Relaxed structures from a DFT study of interstitial As in PbSe (Fm-3m)

They can include metastable forms and reference structures, such as a clean host or a free molecule. Learned potentials proposed many of the starting structures, and made any amorphous part.

A periodic cell (AsPb27Se27, charge -1), relaxed in r2SCAN+rVV10:
55
Lattice="9.2109 0 -9.2109 0 9.2109 -9.2109 9.2109 9.2109 0" pbc="T T T"
Pb 9.196 9.202 -18.388
As 13.019 12.972 -16.074
Pb 9.191 6.167 -15.355
Se 15.468 15.393 -15.362
Pb 15.362 18.364 -15.365
Se 9.156 9.19 -15.315
Se 11.634 11.684 -14.731
Pb 12.25 6.163 -12.285
Se 6.132 9.196 -12.279
Pb 9.215 9.233 -12.291
Pb 15.32 9.195 -12.276
Se 15.313 12.278 -12.311
Pb 15.329 15.346 -12.344
Se 12.281 15.388 -12.262
Se 9.187 6.161 -12.229
Se 12.268 9.193 -12.21
Se 9.154 12.287 -12.196
Pb 12.3 12.337 -12.036
Se 12.315 6.217 -9.298
Se 6.248 12.292 -9.296
Pb 9.207 6.143 -9.228
Se 6.183 6.159 -9.23
Se 3.092 9.17 -9.203
Pb 6.158 9.194 -9.244
Se 9.23 9.208 -9.178
Pb 12.28 9.173 -9.231
Se 15.393 9.202 -9.228
Pb 9.19 12.281 -9.222
Pb 15.334 12.259 -9.216
Pb 12.27 15.307 -9.203
Se 9.243 15.384 -9.19
Se 9.249 3.088 -9.139
Se 12.349 12.288 -9.117
Se 6.031 3.042 -6.184
Pb 8.934 3.125 -6.163
Se 3.099 6.071 -6.158
Pb 6.08 6.074 -6.191
Pb 3.169 8.982 -6.231
Se 9.157 6.181 -6.102
Pb 12.112 6.291 -6.068
Se 6.164 9.14 -6.135
Pb 9.237 9.246 -6.12
Se 12.284 9.283 -6.104
Pb 6.358 12.16 -6.098
Se 9.352 12.316 -6.07
Pb 12.277 12.253 -6.144
Se 3.044 3.105 -3.199
Pb 0.008 3.088 -3.087
Pb 6.13 3.069 -3.069
Se 6.141 6.155 -3.072
Pb 9.157 6.154 -3.052
Pb 12.267 9.244 -3.106
Se 9.199 9.215 -3.034
Pb 2.992 2.972 -0.205
Pb 6.105 6.111 -0.012

A periodic cell (AsPb27Se27, charge +1), relaxed in r2SCAN+rVV10:
55
Lattice="9.2109 0 -9.2109 0 9.2109 -9.2109 9.2109 9.2109 0" pbc="T T T"
Se 12.169 12.144 -15.467
Se 9.164 9.154 -15.397
Pb 9.201 12.191 -15.405
Se 15.429 15.449 -15.376
As 14.238 14.398 -13.353
Se 9.472 6.064 -12.448
Pb 9.292 9.238 -12.329
Se 12.278 9.239 -12.333
Se 6.096 9.404 -12.315
Se 9.224 12.235 -12.348
Pb 12.202 12.162 -12.308
Pb 15.38 9.22 -12.245
Se 15.441 12.276 -12.208
Se 12.232 15.493 -12.199
Pb 6.729 6.643 -11.695
Se 9.152 3.045 -9.271
Se 3.027 9.17 -9.258
Se 9.159 9.182 -9.265
Se 12.225 12.227 -9.278
Se 9.145 15.324 -9.277
Pb 9.22 6.099 -9.206
Se 12.18 6.096 -9.243
Pb 12.251 9.193 -9.223
Se 15.304 9.196 -9.217
Pb 3.027 12.201 -9.228
Se 6.078 12.243 -9.198
Pb 9.215 12.24 -9.215
Pb 12.228 15.299 -9.187
Pb 6.129 3.044 -9.145
Pb 6.098 9.241 -9.125
Se 5.973 6.072 -8.954
Pb 12.09 6.082 -6.338
Se 3.064 6.054 -6.153
Se 9.183 6.08 -6.242
Se 12.237 9.12 -6.188
Pb 3.01 9.163 -6.208
Pb 9.203 9.18 -6.176
Pb 6.136 12.156 -6.206
Se 9.145 12.213 -6.202
Pb 12.27 12.219 -6.164
Pb 9.24 15.289 -6.195
Pb 6.114 0.046 -6.135
Se 6.071 3.084 -6.104
Se 6.093 9.222 -6.137
Pb 6.084 6.107 -6.048
Pb 3.068 0.065 -3.099
Pb 0.068 3.039 -3.085
Se 3.115 3.105 -3.143
Pb 3.163 6.116 -3.138
Pb 9.187 6.125 -3.101
Se 9.196 9.188 -3.119
Pb 6.167 3.134 -3.041
Se 6.219 6.21 -2.982
Pb 6.114 6.128 -0.015
Pb 9.181 9.169 -0.037

A periodic cell (AsPb27Se27, charge +1, atomic moments summing to 1.2 μB), relaxed in r2SCAN+rVV10 with forces of up to 0.13 eV/Å left:
55
Lattice="9.2109 0 -9.2109 0 9.2109 -9.2109 9.2109 9.2109 0" pbc="T T T"
Se 9.25 9.181 -15.358
Pb 6.151 9.213 -15.344
Se 15.379 15.326 -15.318
Se 12.043 12.532 -15.11
Pb 15.717 12.448 -15.018
Se 9.225 6.115 -12.284
Pb 9.212 9.181 -12.289
Se 12.295 9.184 -12.314
Pb 6.176 12.255 -12.288
Se 9.226 12.268 -12.29
Pb 9.213 15.33 -12.301
Se 12.295 15.328 -12.3
Pb 12.277 18.363 -12.295
Pb 6.138 6.178 -12.231
Se 6.155 9.177 -12.249
Pb 12.285 12.248 -12.181
Se 15.353 12.252 -12.178
Pb 11.946 3.219 -9.572
Se 2.993 9.091 -9.308
Se 6.255 12.321 -9.323
Pb 9.216 12.255 -9.25
Pb 12.227 15.377 -9.273
Se 9.106 3.04 -9.205
Se 12.256 6.1 -9.232
Se 6.118 6.152 -9.185
Pb 9.147 6.175 -9.225
Pb 15.331 6.151 -9.209
Pb 6.12 9.156 -9.202
Se 9.18 9.177 -9.219
Pb 12.26 9.2 -9.231
Se 15.315 9.209 -9.175
Se 12.262 12.221 -9.202
Se 9.185 15.32 -9.212
Pb 9.185 18.359 -9.238
Pb 15.277 12.275 -9.137
As 4.427 11.632 -7.491
Pb 3.142 3.095 -6.207
Pb 0.042 6.178 -6.16
Se 3.098 6.198 -6.161
Pb 12.292 6.264 -6.168
Pb 3.072 9.131 -6.154
Se 12.327 9.289 -6.178
Se 9.336 12.254 -6.156
Se 6.138 3.02 -6.12
Pb 9.109 3.036 -6.147
Se 9.236 6.114 -6.142
Pb 6.186 6.172 -6.106
Se 6.247 9.098 -6.064
Pb 9.216 9.147 -6.144
Se 3.094 3.051 -3.191
Pb 3.073 6.179 -3.122
Pb 6.158 9.148 -3.058
Se 9.224 9.199 -3.076
Pb 9.227 12.254 -3.086
Se 6.153 6.109 -3.041

A periodic cell (AsPb27Se27, charge +3), relaxed in r2SCAN+rVV10:
55
Lattice="9.2109 0 -9.2109 0 9.2109 -9.2109 9.2109 9.2109 0" pbc="T T T"
Se 15.537 15.162 -15.536
Se 9.226 9.195 -15.351
Pb 9.213 12.25 -15.36
Pb 15.407 18.368 -15.412
Se 12.495 12.439 -15.151
As 13.849 14.162 -13.809
Se 15.145 12.413 -12.506
Se 9.199 6.122 -12.287
Se 12.254 9.099 -12.269
Pb 9.208 9.234 -12.28
Se 6.102 9.28 -12.318
Se 9.094 12.252 -12.302
Pb 12.223 18.369 -12.225
Se 12.096 15.196 -12.099
Pb 6.412 6.449 -12.011
Pb 12.029 12.047 -12.011
Se 6.117 12.251 -9.335
Pb 9.21 0.002 -9.21
Pb 6.172 3.042 -9.185
Se 9.195 3.057 -9.223
Se 6.128 6.12 -9.222
Pb 9.211 6.146 -9.209
Se 12.266 6.124 -9.205
Pb 3.049 6.161 -9.154
Se 3.066 9.202 -9.191
Pb 6.136 9.233 -9.221
Se 9.199 9.204 -9.219
Pb 12.281 9.237 -9.198
Se 15.333 9.199 -9.244
Pb 3.061 12.26 -9.214
Pb 9.226 12.29 -9.197
Se 9.2 15.338 -9.211
Se 12.27 12.256 -9.093
Pb 12.016 6.435 -6.396
Pb 6.42 12.026 -6.398
Se 6.223 2.964 -6.227
Pb 0.072 6.154 -6.152
Se 6.152 9.078 -6.164
Pb 3.102 3.099 -6.109
Pb 6.139 6.113 -6.137
Se 9.211 6.116 -6.15
Se 3.124 6.205 -6.09
Pb 3.093 9.201 -6.119
Pb 9.228 9.233 -6.139
Se 12.3 9.289 -6.124
Se 9.335 12.248 -6.148
Pb 6.141 3.093 -3.072
Pb 3.074 6.126 -3.071
Se 6.078 6.199 -3.129
Pb 6.115 9.192 -3.094
Se 9.176 9.205 -3.087
Pb 0.031 3.046 -3.039
Se 2.991 2.981 -2.994
Pb 9.16 6.162 -3.039
Pb 6.159 6.157 -0.062

A periodic cell (AsPb27Se27, atomic moments summing to 0.6 μB), relaxed in r2SCAN+rVV10:
55
Lattice="9.2109 0 -9.2109 0 9.2109 -9.2109 9.2109 9.2109 0" pbc="T T T"
As 13.023 13.045 -16.107
Pb 18.394 15.383 -15.358
Pb 15.377 18.376 -15.361
Se 9.173 9.189 -15.327
Se 15.479 15.396 -15.341
Se 11.734 11.658 -14.797
Pb 12.256 6.178 -12.267
Se 6.14 9.204 -12.269
Pb 9.203 9.233 -12.294
Pb 15.327 9.199 -12.266
Pb 6.155 12.284 -12.254
Se 15.321 12.28 -12.285
Pb 18.414 12.292 -12.288
Se 12.288 15.365 -12.29
Pb 15.354 15.36 -12.317
Se 9.202 6.146 -12.247
Se 12.279 9.197 -12.227
Se 9.176 12.279 -12.222
Pb 12.301 12.325 -12.037
Se 12.299 6.205 -9.312
Pb 12.264 9.172 -9.255
Se 6.214 12.285 -9.262
Se 9.233 3.077 -9.158
Pb 9.197 6.148 -9.245
Pb 15.313 6.123 -9.216
Se 6.164 6.15 -9.206
Se 3.083 9.203 -9.167
Pb 6.148 9.199 -9.239
Se 9.219 9.212 -9.185
Se 15.373 9.21 -9.209
Pb 18.382 9.198 -9.209
Pb 9.166 12.284 -9.238
Pb 15.316 12.277 -9.191
Pb 12.257 15.317 -9.217
Se 9.231 15.368 -9.196
Se 12.326 12.283 -9.113
Se 6.047 3.047 -6.155
Pb 8.964 3.103 -6.168
Se 3.141 5.986 -6.193
Pb 6.111 6.098 -6.164
Pb 3.121 8.911 -6.219
Se 9.215 6.155 -6.115
Se 6.111 9.187 -6.126
Pb 9.188 9.242 -6.145
Se 12.271 9.248 -6.107
Pb 6.378 12.213 -6.061
Pb 12.278 12.227 -6.143
Se 9.35 12.307 -6.084
Pb 12.114 6.351 -6.023
Se 3.043 3.1 -3.198
Pb 3.06 0.031 -3.076
Se 6.148 6.146 -3.06
Se 9.216 9.21 -3.051
Pb 9.157 6.153 -3.045
Pb 2.964 2.997 -0.248

A periodic cell (AsPb27Se27, charge +2, atomic moments summing to 0.6 μB), relaxed in r2SCAN+rVV10 with forces of up to 0.27 eV/Å left:
55
Lattice="9.2109 0 -9.2109 0 9.2109 -9.2109 9.2109 9.2109 0" pbc="T T T"
Se 9.16 9.159 -15.387
Pb 9.209 12.199 -15.397
Se 12.185 12.166 -15.447
Se 15.407 15.427 -15.387
As 14.211 14.358 -13.393
Se 9.369 6.106 -12.384
Se 12.285 9.195 -12.328
Se 6.116 9.315 -12.299
Pb 9.305 9.26 -12.31
Pb 12.172 12.115 -12.271
Se 9.201 12.261 -12.331
Pb 15.384 9.223 -12.249
Se 15.404 12.259 -12.243
Se 12.234 15.459 -12.221
Pb 6.652 6.592 -11.777
Se 9.162 3.048 -9.261
Se 12.222 6.103 -9.255
Se 3.037 9.169 -9.261
Se 9.161 9.165 -9.262
Se 12.236 12.242 -9.276
Se 9.161 15.322 -9.262
Pb 6.137 3.037 -9.154
Pb 9.261 6.101 -9.167
Pb 15.338 6.139 -9.22
Pb 12.264 9.207 -9.21
Se 15.31 9.193 -9.221
Pb 3.033 12.206 -9.216
Pb 9.222 12.239 -9.202
Se 6.093 12.268 -9.224
Pb 12.233 15.315 -9.184
Pb 9.204 18.393 -9.224
Se 6.039 6.115 -9.055
Pb 6.114 9.268 -9.114
Pb 12.079 6.131 -6.347
Se 3.055 6.071 -6.157
Se 9.167 6.092 -6.202
Se 12.236 9.129 -6.187
Pb 3.015 9.18 -6.202
Pb 9.213 9.2 -6.162
Pb 6.162 12.117 -6.244
Se 9.149 12.232 -6.189
Pb 12.271 12.237 -6.155
Pb 9.239 15.31 -6.189
Pb 6.125 0.047 -6.142
Se 6.076 3.08 -6.125
Pb 6.094 6.116 -6.067
Se 6.094 9.185 -6.136
Pb 3.066 0.063 -3.087
Pb 0.059 3.036 -3.077
Se 3.091 3.094 -3.137
Pb 3.141 6.119 -3.119
Pb 9.194 6.138 -3.087
Se 9.201 9.191 -3.114
Pb 6.159 3.12 -3.049
Se 6.176 6.179 -3.029

A periodic cell (AsPb27Se27, charge +3), relaxed in r2SCAN+rVV10:
55
Lattice="9.2109 0 -9.2109 0 9.2109 -9.2109 9.2109 9.2109 0" pbc="T T T"
Pb 9.239 6.195 -15.356
Se 9.206 9.211 -15.362
Se 12.201 12.474 -15.261
Se 15.364 15.311 -15.328
Pb 15.694 12.506 -15.009
Se 9.216 6.108 -12.284
Pb 12.283 6.193 -12.308
Se 6.137 9.21 -12.294
Pb 9.213 9.203 -12.278
Se 12.289 9.213 -12.295
Pb 6.168 12.282 -12.29
Se 9.22 12.284 -12.294
Se 12.292 15.318 -12.304
Pb 12.265 18.372 -12.27
Pb 6.144 6.197 -12.236
Pb 12.271 12.28 -12.223
Se 15.346 12.274 -12.229
Pb 11.956 3.256 -9.536
Pb 6.205 9.04 -9.285
Pb 12.235 15.365 -9.264
Se 9.156 3.058 -9.206
Se 6.113 6.099 -9.187
Se 12.257 6.078 -9.224
Pb 9.167 6.191 -9.216
Pb 15.349 6.214 -9.219
Se 3.045 9.095 -9.231
Se 9.203 9.205 -9.21
Pb 12.263 9.21 -9.227
Se 15.324 9.239 -9.198
Se 12.286 12.227 -9.182
Pb 9.227 12.281 -9.236
Pb 15.312 12.269 -9.175
Se 6.181 12.376 -9.245
Se 9.186 15.313 -9.206
Pb 9.201 18.371 -9.234
As 4.559 11.38 -7.576
Se 3.089 6.108 -6.159
Se 12.293 9.273 -6.16
Se 9.256 12.272 -6.156
Pb 12.314 12.27 -6.17
Pb 6.141 0.011 -6.133
Se 6.117 3.034 -6.146
Pb 9.158 3.068 -6.133
Se 9.229 6.105 -6.144
Pb 6.177 6.169 -6.109
Pb 12.272 6.264 -6.14
Pb 2.982 9.006 -6.075
Se 6.157 9.123 -6.139
Pb 9.205 9.157 -6.124
Pb 0.007 3.058 -3.065
Se 3.085 3.067 -3.118
Se 6.141 6.107 -3.053
Pb 9.215 6.148 -3.076
Pb 6.16 9.166 -3.063
Se 9.213 9.222 -3.079

A periodic cell (AsPb27Se27, charge +3), relaxed in r2SCAN+rVV10 with forces of up to 0.12 eV/Å left:
55
Lattice="9.2109 0 -9.2109 0 9.2109 -9.2109 9.2109 9.2109 0" pbc="T T T"
Pb 18.385 18.389 -18.41
As 13.528 13.415 -17.178
Se 15.248 15.333 -15.468
Pb 9.204 6.19 -15.308
Pb 6.169 9.209 -15.323
Se 9.227 9.248 -15.342
Pb 12.269 9.238 -15.288
Se 12.17 12.361 -15.228
Pb 6.176 6.186 -12.284
Se 9.235 6.166 -12.258
Pb 12.288 6.178 -12.303
Se 6.149 9.248 -12.266
Pb 9.213 9.217 -12.278
Se 9.231 12.306 -12.259
Se 15.37 12.324 -12.256
Pb 18.377 12.305 -12.326
Pb 12.295 18.384 -12.318
Se 12.3 9.236 -12.242
Pb 12.283 12.275 -12.244
Se 12.302 15.385 -12.189
Se 6.26 12.365 -9.322
Pb 6.125 3.11 -9.18
Se 9.193 3.102 -9.187
Pb 3.107 6.113 -9.176
Se 6.18 6.221 -9.241
Pb 9.181 6.179 -9.205
Se 3.109 9.173 -9.178
Pb 6.208 9.233 -9.226
Se 9.25 9.235 -9.191
Pb 12.311 9.253 -9.186
Se 15.373 9.327 -9.195
Pb 9.256 12.271 -9.206
Se 12.322 12.273 -9.173
Se 9.307 15.391 -9.185
Se 12.367 6.143 -9.119
Pb 3.099 3.109 -6.157
Se 6.116 3.072 -6.161
Pb 9.164 3.082 -6.099
Pb 6.151 6.146 -6.122
Se 3.04 6.219 -6.099
Se 9.172 6.196 -6.123
Se 6.148 9.216 -6.131
Pb 9.198 9.223 -6.128
Se 12.296 9.321 -6.12
Se 9.234 12.331 -6.119
Pb 12.149 6.375 -5.894
Pb 6.358 12.159 -5.926
Se 3.094 3.096 -3.083
Pb 6.181 3.081 -3.12
Se 6.153 6.19 -3.107
Pb 9.211 6.16 -3.067
Pb 6.154 9.21 -3.084
Se 9.23 9.248 -3.052
Pb 2.689 2.678 -0.371
Pb 6.394 6.38 -0.129

A periodic cell (AsPb27Se27, charge +2, atomic moments summing to 0.6 μB), relaxed in r2SCAN+rVV10:
55
Lattice="9.2109 0 -9.2109 0 9.2109 -9.2109 9.2109 9.2109 0" pbc="T T T"
Se 9.23 9.233 -15.38
Pb 9.219 12.154 -15.356
Se 15.374 15.348 -15.389
Se 12.348 12.144 -15.32
Pb 12.61 15.498 -15.077
Se 9.281 6.147 -12.352
Se 6.175 9.174 -12.301
Se 12.307 9.181 -12.283
Pb 3.099 9.257 -12.251
Pb 9.234 9.272 -12.339
Pb 6.151 12.24 -12.303
Pb 12.322 12.209 -12.285
Se 9.242 12.279 -12.299
Se 15.383 12.278 -12.301
Se 12.303 15.334 -12.272
Pb 15.35 15.321 -12.33
Pb 9.24 15.316 -12.155
Pb 8.847 6.343 -9.607
Se 12.424 6.154 -9.362
Se 9.175 2.937 -9.273
Se 6.07 6.132 -9.208
Se 9.197 9.138 -9.233
Se 3.057 9.191 -9.212
Pb 12.302 9.199 -9.239
Se 15.349 9.185 -9.227
Pb 6.073 9.27 -9.242
Pb 3.077 12.214 -9.221
Pb 15.344 12.21 -9.247
Se 6.142 12.267 -9.232
Pb 9.211 12.267 -9.225
Se 12.265 12.276 -9.204
Pb 12.235 15.327 -9.194
Se 9.256 15.266 -9.136
As 10.454 5.523 -7.5
Pb 6.168 0.053 -6.159
Se 6.164 3.068 -6.163
Se 2.987 6.052 -6.21
Pb 5.998 6.107 -6.171
Se 6.163 9.188 -6.162
Pb 12.287 12.269 -6.157
Se 9.233 12.379 -6.159
Pb 9.234 15.352 -6.18
Se 12.292 9.123 -6.137
Pb 3.121 9.223 -6.127
Pb 9.217 9.358 -6.149
Pb 6.126 12.208 -6.145
Se 8.944 6.414 -5.882
Se 3.1 3.049 -3.079
Pb 3.134 6.115 -3.079
Se 6.196 6.132 -3.112
Pb 6.163 9.207 -3.098
Se 9.244 9.189 -3.096
Pb 9.222 12.211 -3.061
Pb 6.142 6.119 -0.071
Pb 9.185 9.227 -0.058

A periodic cell (AsPb27Se27, charge +2, atomic moments summing to 0.6 μB), relaxed in r2SCAN+rVV10 with forces of up to 0.19 eV/Å left:
55
Lattice="9.2109 0 -9.2109 0 9.2109 -9.2109 9.2109 9.2109 0" pbc="T T T"
Pb 15.327 15.344 -18.4
Se 9.235 9.141 -15.357
Pb 12.22 9.246 -15.351
Se 12.203 12.291 -15.374
Pb 12.3 15.189 -15.361
Se 15.271 15.373 -15.378
Pb 6.263 9.196 -15.328
Pb 15.32 12.335 -15.32
Pb 18.395 15.34 -15.344
Se 12.226 9.169 -12.393
Se 9.166 6.135 -12.35
Se 6.165 9.214 -12.31
Pb 9.238 9.2 -12.341
Se 9.168 12.262 -12.333
Se 15.308 12.279 -12.304
Pb 18.389 12.268 -12.274
Pb 9.212 15.307 -12.259
Se 12.247 15.263 -12.274
Pb 6.164 6.096 -12.233
Pb 12.294 6.157 -12.249
Pb 15.359 9.215 -12.206
Pb 6.189 12.348 -12.246
Pb 12.286 12.316 -12.232
Pb 3.338 9.411 -11.968
Pb 12.204 9.191 -9.389
Se 9.125 3.047 -9.256
Se 9.123 9.199 -9.268
Pb 18.298 9.199 -9.279
Pb 9.166 12.323 -9.253
Se 9.114 15.339 -9.257
Pb 12.231 3.134 -9.176
Se 6.036 6.149 -9.234
Pb 9.158 6.075 -9.211
Se 12.175 6.16 -9.233
Se 2.942 9.232 -9.184
Pb 6.082 9.208 -9.197
Se 15.244 9.216 -9.199
Se 6.04 12.27 -9.225
Se 12.187 12.286 -9.235
Pb 15.305 12.28 -9.181
Pb 12.26 15.3 -9.225
Se 12.534 9.62 -6.478
Pb 8.841 9.322 -6.432
Se 6.069 3.071 -6.154
Pb 9.133 3.086 -6.162
Se 9.075 6.042 -6.221
Se 2.981 6.292 -6.173
Se 9.153 12.191 -6.193
Pb 3.027 3.301 -6.115
Pb 6.142 6.072 -6.12
Se 6.054 9.223 -6.139
As 11.143 8.502 -4.99
Se 3.027 3.038 -3.101
Se 6.08 6.144 -3.101
Se 9.084 9.208 -3.026

A periodic cell (AsPb27Se27, atomic moments summing to 0.7 μB), relaxed in r2SCAN+rVV10 with forces of up to 0.26 eV/Å left:
55
Lattice="9.2109 0 -9.2109 0 9.2109 -9.2109 9.2109 9.2109 0" pbc="T T T"
Se 12.539 12.414 -15.575
Se 9.116 9.107 -15.475
Se 15.347 15.356 -15.355
Pb 18.383 15.404 -15.414
Pb 15.341 18.373 -15.365
Pb 12.211 9.303 -15.249
As 10.817 11.829 -13.733
Pb 9.339 9.31 -12.365
Pb 6.24 6.22 -12.315
Se 9.286 6.282 -12.318
Se 6.208 9.2 -12.294
Pb 3.121 9.26 -12.261
Se 15.552 12.287 -12.343
Pb 12.344 6.199 -12.248
Se 12.426 9.107 -12.164
Se 12.366 15.427 -12.222
Se 9.001 12.44 -12.038
Pb 12.702 12.565 -11.901
Se 9.212 3.073 -9.305
Pb 9.209 6.21 -9.293
Se 6.162 6.139 -9.215
Se 12.303 6.155 -9.169
Se 3.081 9.202 -9.172
Pb 6.157 9.2 -9.217
Se 9.221 9.2 -9.239
Pb 12.3 9.178 -9.172
Se 15.36 9.214 -9.221
Se 6.154 12.293 -9.223
Pb 15.36 12.264 -9.23
Se 9.23 15.359 -9.239
Pb 9.219 18.375 -9.242
Pb 3.06 6.221 -9.139
Pb 9.208 12.257 -9.14
Se 12.243 12.287 -9.05
Pb 8.924 3.232 -6.457
Se 6.075 3.067 -6.162
Se 9.186 6.145 -6.189
Pb 6.08 6.208 -6.165
Se 6.135 9.195 -6.155
Pb 9.22 9.225 -6.155
Pb 6.232 12.254 -6.166
Pb 3.029 3.123 -6.058
Pb 12.262 6.192 -6.136
Se 3.057 6.269 -6.096
Se 12.272 9.261 -6.107
Se 9.251 12.243 -6.132
Pb 0.112 3.133 -3.137
Se 3.112 3.052 -3.056
Pb 6.102 3.051 -3.06
Se 6.212 6.156 -3.073
Pb 9.245 6.208 -3.114
Pb 6.206 9.184 -3.077
Se 9.275 9.274 -3.108
Pb 3.104 3.053 -0.057
Pb 6.136 6.139 -0.026

A periodic cell (AsPb27Se27, charge -1), relaxed in r2SCAN+rVV10:
55
Lattice="9.2109 0 -9.2109 0 9.2109 -9.2109 9.2109 9.2109 0" pbc="T T T"
Pb 12.278 9.239 -15.38
Se 15.394 15.345 -15.399
Se 9.264 9.232 -15.299
Se 12.357 12.282 -15.257
Pb 12.343 15.418 -15.118
Se 6.269 9.227 -12.313
Pb 9.245 9.211 -12.342
Se 12.407 9.313 -12.346
Pb 12.316 12.277 -12.323
Se 15.487 12.276 -12.299
Pb 15.395 15.331 -12.326
Pb 9.252 15.353 -12.315
Pb 12.314 18.402 -12.322
Se 9.337 6.165 -12.207
Se 9.322 12.281 -12.23
Se 12.433 15.392 -12.17
As 13.096 6.873 -9.848
Pb 3.17 12.068 -9.351
Se 6.083 6.094 -9.262
Pb 8.975 6.178 -9.269
Pb 6.116 9.131 -9.312
Pb 15.389 12.213 -9.289
Se 9.252 3.021 -9.164
Pb 3.118 6.138 -9.194
Se 3.175 9.162 -9.211
Se 9.204 9.224 -9.163
Se 15.552 9.241 -9.243
Pb 12.118 9.405 -9.207
Se 6.239 12.187 -9.196
Pb 9.253 12.304 -9.24
Pb 6.433 15.194 -9.209
Se 12.38 12.397 -9.147
Se 9.421 15.361 -9.13
Se 11.669 5.548 -8.592
Pb 15.353 9.189 -6.276
Pb 9.234 3.089 -6.201
Pb 6.166 6.129 -6.172
Pb 0.053 6.151 -6.173
Se 3.131 6.199 -6.223
Pb 9.188 9.207 -6.159
Pb 6.122 12.253 -6.191
Pb 12.288 12.331 -6.202
Se 6.223 3.054 -6.142
Se 6.215 9.216 -6.145
Se 12.36 9.262 -6.141
Se 9.285 12.289 -6.091
Se 9.23 6.149 -6.045
Pb 6.193 3.051 -3.167
Pb 3.092 6.113 -3.225
Se 6.322 6.15 -3.162
Pb 0.028 3.071 -3.097
Se 3.196 3.071 -3.061
Pb 6.158 9.181 -3.129
Se 9.335 9.247 -3.049
Pb 0.037 0.011 -0.047

A periodic cell (AsPb27Se27, charge -1), relaxed in r2SCAN+rVV10:
55
Lattice="9.2109 0 -9.2109 0 9.2109 -9.2109 9.2109 9.2109 0" pbc="T T T"
Pb 15.325 12.374 -15.355
Se 15.315 15.428 -15.421
Pb 18.339 15.433 -15.371
Se 9.193 9.316 -15.343
Se 12.239 12.275 -15.325
Pb 15.369 15.431 -12.402
Pb 9.225 3.151 -12.279
Se 9.276 6.204 -12.306
Se 12.32 9.228 -12.294
Se 6.193 9.323 -12.307
Pb 9.29 9.275 -12.315
Pb 12.319 12.242 -12.332
Se 9.242 12.345 -12.3
Se 15.387 12.341 -12.336
Se 12.345 15.331 -12.308
Pb 3.134 9.186 -12.188
Se 6.676 5.726 -9.556
Pb 11.873 15.055 -9.447
Pb 15.282 6.21 -9.289
Pb 6.453 9.526 -9.332
Se 6.151 12.44 -9.258
Pb 9.147 0.098 -9.198
Pb 12.252 3.054 -9.199
Se 9.245 3.159 -9.241
Pb 9.447 6.251 -9.187
Pb 12.35 9.149 -9.171
Se 15.307 9.202 -9.191
Se 2.828 9.334 -9.171
Se 9.361 9.334 -9.217
Pb 15.3 12.13 -9.187
Se 12.308 12.156 -9.198
Pb 9.175 12.387 -9.216
Se 8.957 15.477 -9.206
Se 12.341 6.115 -9.128
As 4.945 7.239 -8.862
Pb 5.938 6.32 -6.279
Pb 6.12 0.067 -6.156
Se 6.101 3.144 -6.179
Pb 9.169 3.168 -6.166
Pb 12.211 6.15 -6.161
Pb 3.067 9.197 -6.175
Se 9.183 12.354 -6.166
Pb 3.042 3.066 -6.106
Se 9.162 6.235 -6.138
Se 12.262 9.235 -6.091
Pb 9.211 9.286 -6.095
Se 6.153 9.377 -6.068
Se 2.958 6.123 -6.007
Se 6.187 6.239 -3.159
Se 3.103 3.045 -3.052
Pb 6.164 3.177 -3.137
Pb 3.06 6.13 -3.102
Pb 9.158 6.214 -3.133
Pb 6.195 9.282 -3.11
Se 9.276 9.289 -3.096

A periodic cell (AsPb27Se27, charge +3), relaxed in r2SCAN+rVV10 with forces of up to 0.11 eV/Å left:
55
Lattice="9.2109 0 -9.2109 0 9.2109 -9.2109 9.2109 9.2109 0" pbc="T T T"
Pb 12.31 12.321 -18.369
Pb 15.338 15.315 -18.384
Se 9.214 9.168 -15.386
Se 12.281 12.336 -15.382
Pb 12.319 15.329 -15.371
Pb 6.219 9.194 -15.295
Pb 12.302 9.343 -15.324
Pb 9.223 12.235 -15.297
Pb 15.389 12.293 -15.291
Se 15.316 15.327 -15.336
Pb 18.374 15.345 -15.316
Se 12.251 15.331 -12.363
Pb 6.169 6.123 -12.264
Se 9.186 6.107 -12.315
Pb 3.097 9.217 -12.262
Se 6.104 9.159 -12.284
Pb 9.234 9.189 -12.257
Se 12.254 9.179 -12.328
Se 15.307 12.243 -12.33
Se 9.184 12.26 -12.318
Pb 12.289 12.257 -12.262
Pb 9.197 15.322 -12.285
Pb 12.277 6.147 -12.246
Pb 15.378 9.204 -12.224
Pb 6.19 12.229 -12.233
Pb 11.984 15.634 -9.546
Se 3.014 9.253 -9.26
Pb 15.558 12.048 -9.315
Pb 9.196 0.013 -9.185
Se 9.239 3.032 -9.246
Se 6.052 6.015 -9.183
Pb 9.207 6.126 -9.203
Se 12.219 6.16 -9.231
Se 15.295 9.081 -9.215
Pb 6.165 9.208 -9.191
Se 9.162 9.151 -9.237
Pb 12.276 9.217 -9.232
Se 6.12 12.197 -9.238
Pb 9.218 12.227 -9.192
Se 12.301 12.28 -9.227
Se 9.131 15.303 -9.245
As 4.368 4.848 -7.557
Se 6.128 2.975 -6.229
Se 9.236 6.107 -6.184
Se 12.278 9.157 -6.181
Se 9.207 12.251 -6.178
Se 2.98 6.336 -6.137
Se 6.133 9.213 -6.145
Pb 9.23 9.2 -6.116
Pb 6.425 6.351 -5.879
Pb 12.13 11.988 -5.897
Se 3.034 3.043 -3.065
Se 9.181 9.162 -3.106
Pb 0.004 3.037 -3.032
Se 6.103 6.096 -3.037
